First-principles data

InGaN2 (P-4m2), -2.4% [001] uniaxial strain by PBEsol -> lattice parameter a 3.367 Å, unit cell dimension c 4.662 Å, crystal density 6.678 g/cm^3, average nearest-neighbour interatomic distance 2.011 Å, shortest Ga–neighbor distance in the first coordination shell 1.972 Å, maximum first-shell Ga–neighbour separation r_max 1.972 Å
L12 NaPb3 by r²SCAN -> volume per atom 29.2 A^3/atom; vs experiment: volume = 29.13 Å³/atom (diffraction)
nickeline (NiAs), -1.5% [0001] uniaxial strain by PBEsol -> volume per atom 13.8 A^3/atom; vs experiment: unstrained NiAs (P63/mmc): volume = 14.07 Å³/atom (diffraction)
MoV2 (Fd-3m) by r²SCAN -> min. optical phonon freq. at Γ (imag. as negative) 187.2 cm-1, electron-phonon coupling constant λ 0.371, electronic mean free path ℓ at 300 K 7.394 nm